Computed values

CsRbS (P42/mmc) was studied in GAM, where its formation energy equals -0.85 eV/atom.
Within r2SCAN meta-GGA, Rh2CuSn (#123) is found to have a formation energy of -0.27 eV/atom.
Experiment gives unstrained SiC (3C (zinc blende), F-43m) a highest zone-centre phonon of 797.5 cm⁻¹ (292 K, FTIR reflectance). Within r2SCAN meta-GGA, 8H-silicon carbide (+0.5% biaxial strain in the (0001) plane) (remark: without LO-TO splitting) is found to have a highest zone-center phonon of 958 cm-1.
Within MS0, La2CdSi (#225) is found to have a volume of 27.2 Å³/atom.
Within r2SCAN meta-GGA, NaAuBaTeSe (P2) (-1.6% uniaxial strain along [010]) is found to have an energy relative to the unstrained cell of 0.551 meV/atom and a uniaxial stress, positive in tension of -0.332 GPa.
Within HSE06 hybrid DFT, Pb4CdS3Se2 (#160) is found to have a formation energy of -0.58 eV/atom.
Within SevenNet-0 (machine-learned potential), Hf2VRh9 (#164) is found to have a volume of 14.9 Å³/atom.
Within MACE-MPA-0+D3(BJ) (machine-learned potential), half-Heusler ZrRhBi is found to have a volume of 21.6 Å³/atom.